r²SCAN predicts that tetragonal Be₅Mn₂Cr₂S₉ (I-4m2) has a calculated bandgap of 1.6 eV.
HSE predicts that tetragonal La₂Mn₂O₃Se₂ (I4/mmm) has a calculated bandgap of 3.0 eV. When it is measured, the optical gap is 1.56 eV (single crystal, dark exciton).
HSE predicts that KBa2SbO (P4/mmm) has a calculated bandgap of 0.8 eV.
HSE predicts that trigonal K₆MoO₃(SO₄)F₄ (P3m1) has a calculated bandgap of 5.0 eV.